DFT results

| Compound | Symmetry | Case | Theory | Average volume per atom [A^3/atom] | lab value |
|---|---|---|---|---|---|
| KN3 | R-3m | - | r²SCAN | 20.3 | KN3 (I4/mcm): volume = 16.62 Å³/atom (diffraction) |
| Ti2AlRh | P4/mmm | - | LDA | 14.4 | - |
| PtGaGe | F-43m | - | r²SCAN | 17.7 | - |
| MgNb2O6 | Amm2 | - | HSE | 17.0 | MgNb2O6 (Pbcn): volume = 11.31 Å³/atom (diffraction) |
| Cu2HfBr6 | R-3 | - | GGA-PBEsol | 26.3 | - |
| cubic BAs | F-43m | -1% biaxial strain in the (110) plane | HSE | 13.3 | unstrained BAs (F-43m): volume = 13.63 Å³/atom (diffraction) |
| TiWPtAl3 | Amm2 | -3% strain applied along the [010] axis | HSE | 14.9 | - |
| HfCo2B2 | I4/mmm | - | LDA | 9.7 | - |
| HfPt2Se5Te | P3m1 | -0.8% biaxial strain in the (0001) plane | r2SCAN+D3(BJ) | 23.6 | - |
| SnSiO4 | I-4 | -1.2% strain applied along the [100] axis | r²SCAN | 17.7 | - |
| CsGaS2 | I4/mcm | - | r²SCAN | 28.2 | CsGaS2 (C2/c): volume = 30.83 Å³/atom (diffraction) |
| MgCu2HfTe4 | I-42m | - | r²SCAN | 29.9 | - |